Calculated properties

compound; symmetry; case; experiment; functional; remark; result
C3Si4Ge7; R3m; -; -; r²SCAN; -; mean atomic volume 17.3 Å³ per atom
NbW3CN3; Pmm2; -; -; PET-OMat-S (machine-learned potential); -; mean atomic volume 10.6 Å³ per atom
Ba2HfS4; I4/mmm; -; a = 4.834, c = 15.842 Å (powder X-ray diffraction); r²SCAN; -; "unit cell dimension a 4.947 angstrom; c 15.80 angstrom; density ρ 4.994 g/cm³; average nearest-neighbor distance 2.675 angstrom; smallest first-neighbour distance of barium 3.092 angstrom; distance from barium to the furthest atom in its first coordination sphere 3.512 angstrom"
AlGa3P2AsSb; Pmm2; -; -; HISS; -; bulk modulus 81 GPa
Sn2Ge9Si; P3m1; -; -; SevenNet-0 (machine-learned potential); -; frequency of the lowest Γ-point optical mode (negative values denote imaginary frequencies) 17.51 1/cm
Na2RaSiS4; I-42m; -; -; r2SCAN+D3(BJ); -; electron band mass 0.48 m_e
Sr2AsBr; R-3m; -; -; PET-OMAD-S (machine-learned potential); -; mean atomic volume 31.9 Å³ per atom
BaCa; R-3m; -; -; r²SCAN; -; formation energy per atom 0.06 eV atom⁻¹
delafossite CuInO2; R-3m; +2.4% shear strain between [0001] and [1-100]; -; WC; -; frequency of the lowest Γ-point optical mode (negative values denote imaginary frequencies) 116.3 1/cm
VWCr2; Fm-3m; -; -; DFT-LDA; without LO-TO splitting; highest Γ-point phonon frequency 314 1/cm
MgTe; Fm-3m; +1.5% biaxial strain in the (001) plane, other dimensions held; unstrained MgTe (phase not stated): band gap = 3.49 eV; HSE; -; theoretical bandgap 0.93 eV
M-yttrium tantalate; -; +3% uniaxial strain along [100]; unstrained YTaO4 (C2/c): optical gap = 5.0 eV (single crystal, absorption edge from Tauc plots of polarized transmittance); DFT-LDA; -; theoretical direct band gap 4.261 eV